PBEsol run on hexagonal zirconium gallium carbide (Zr3GaC2) (P6_3/mmc, No. 194) finished: mean atomic volume = 15.3 Å³ per atom
r2SCAN run on trigonal intermetallic Cu2Cd2In (P-3m1, No. 164) finished: mean atomic volume = 18.3 Å³ per atom
r2SCAN+rVV10 run on Tl2S3 (R-3m) finished: mean atomic volume = 23.2 Å³ per atom
HSEsol run on tetragonal Ag8BiMg16Ga7Te32 (I-42m, No. 121) finished: mean atomic volume = 31.8 Å³ per atom
r2SCAN run on monoclinic KMgAsO4 (Pc, No. 7), spin polarization neglected finished: mean atomic volume = 16.0 Å³ per atom
r2SCAN run on triclinic lithium manganese niobium oxide (Li3MnNb4O12) (P1, No. 1) finished: mean atomic volume = 10.9 Å³ per atom
r2SCANh run on triclinic ordered Mg0.5Hg0.5SiSb0.0625As1.9375 (P1, No. 1) finished: mean atomic volume = 23.7 Å³ per atom
r2SCAN run on orthorhombic europium gadolinium beryllium oxide (EuGd2BeO5) (Pnma, No. 62) finished: mean atomic volume = 12.1 Å³ per atom [measured: EuGd2BeO5 (P21/c): volume = 12.01 Å³/atom (diffraction)]
r2SCAN run on rhombohedral scandium hafnium nitride (Sc4HfN4) (R-3m, No. 166) finished: mean atomic volume = 12.9 Å³ per atom
r2SCAN+rVV10 run on cubic intermetallic La3Cu3Bi4 (I-43d, No. 220) finished: mean atomic volume = 25.2 Å³ per atom
r2SCAN run on rhombohedral intermetallic Fe2Co2In (R-3m, No. 166) finished: mean atomic volume = 13.1 Å³ per atom
r2SCAN run on hexagonal chromium aluminum carbide (Cr3AlC2) (P-6m2, No. 187) finished: mean atomic volume = 10.7 Å³ per atom